Simulation summary

According to DFT-r2SCAN, InAlSn4As2 (P-6m2) has an average volume per atom of 25.7 A^3/atom.

According to DFT-PBEsol, tetragonal BaO2 (I4/mmm) has an a of 3.790 Å, a ρ_calc of 5.755 g cm⁻³ and a mean NN distance of 1.873 Å. When it is measured, a = 5.384 Å (CaC2 type, larger face-centred tetragonal cell) and the density is 5.43 g/cm³ (tetragonal).

According to DFT-PBEsol, Ba2PbTiO6 (Pmm2) (-2.4% uniaxial deformation along [100]) has an effective mass of electrons of 0.29 m0.

According to GFN1-xTB (tight binding), NaMo6Se8 (R-3) (+1% biaxial strain in the (10-10) plane) has a DOS near EF (about ±0.4 eV) of 0.910 states/eV per atom, a strain energy per atom of 1.335 meV atom⁻¹ and a mean biaxial stress (tension positive) of 0.999 GPa.

According to HSE06@PBE, InGa2Al3As6 (P31m) has a computed bandgap energy of 1.50 eV.

According to DFT-PBEsol, PtPdSi2 (Pmc21) has a DOS near EF (about ±0.2 eV) of 0.254 states/eV per atom.

According to r²SCAN+D3(BJ), WMoS2Se2 (P-6m2) (+0.5% biaxial strain in the (0001) plane) (remark: without LO-TO splitting) has a highest optical phonon frequency at Γ of 460 1/cm.

According to LAK, NaLiAsPN4 (I-4) (+1.5% uniaxial deformation along [001]) has a computed bandgap energy of 4.85 eV.

According to DFT (LDA), VFe (Pm-3m) (-1% (001) biaxial strain) has a DOS near EF (about ±0.2 eV) of 1.507 states/eV per atom, a Fermi-surface average of vF of 2.562 10⁵ m/s, a spin polarization P close to the Fermi level of 56.52 % and a largest local spin magnetic moment μ_spin of 0.716 Bohr magnetons. Measurements on unstrained VFe (CsCl type, ordered, Pm-3m) find an ordered moment of 1.14 μB (for Fe, approximate, derived from sublattice moments of 80% ordered sample).

According to DFT-PBEsol, cubic perovskite BaPbO3 (remark: doubtful) has a DOS near EF (about ±0.2 eV) of 0.124 states/eV per atom.

At the PET-OMat-S (machine-learned potential) level, Cs2SnI6 (Fm-3m) (-1% uniaxial deformation along [111]) shows an average volume per atom of 48.6 A^3/atom. As measured, unstrained Cs2SnI6 (Fm-3m) has a volume of 43.67 Å³/atom (293 K, diffraction).

According to PBE+D3(BJ), ReMoS2Se2 (Pm) has a DOS near EF (about ±0.4 eV) of 0.390 states/eV per atom.

At the SevenNet-0 (machine-learned potential) level, Hf3CoNiSi3 (Amm2) (-0.8% biaxial strain in the (001) plane) shows an average volume per atom of 15.2 A^3/atom.

At the r²SCAN+rVV10 level, Sn3S5Se (P3m1) (under 1.5 GPa) shows an effective mass of electrons of 0.37 m0.

According to TPSS, BaZnGeSb2 (P-6m2) has a DOS near EF (about ±0.2 eV) of 0.157 states/eV per atom.

According to DFT-PBE, CdZn5S4Se2 (P3m1) has an incompressibility of 62 GPa.

At the PBE+U level, Cr3P2O8 (P21/c) shows a magnetization M of 0.31 μ_B/atom.

At the DFT-PBE level, W2Mo5N7 (P-6m2) (-1.5% (0001) biaxial strain) shows a DOS near EF (about ±0.4 eV) of 0.549 states/eV per atom, a strain energy per atom of 9.624 meV atom⁻¹ and a mean biaxial stress (tension positive) of -9.992 GPa.

According to DFT (LDA), Na2Mn2CS (P4mm) has an average volume per atom of 17.2 A^3/atom.

According to optB88-vdW, NbWSe4 (P-3m1) (-2.4% (0001) biaxial strain) has a DOS near EF (about ±0.4 eV) of 0.425 states/eV per atom.

At the HSE06@PBE level, Ga3AlN4 (P3m1) (+1% biaxial strain in the (10-10) plane) shows a computed bandgap energy of 3.45 eV. Experiment gives Al0.25Ga0.75N (alloy, amorphous) an optical gap of 4.1 eV (film, from transmission cutoff near 300 nm, UV-visible transmission).

According to DFT-PBE, CuAu-ordered GaP0.5As0.5 has a lowest Γ-point phonon frequency excluding acoustic modes (imaginary reported as negative) of 85.34 1/cm.

According to MACE-MPA-0 (machine-learned potential), AgAuSSe (R3m) has an average volume per atom of 25.0 A^3/atom.

At the PW91 level, Ru3NiSi8 (Cmmm) shows a formation energy per atom of -0.25 eV atom⁻¹.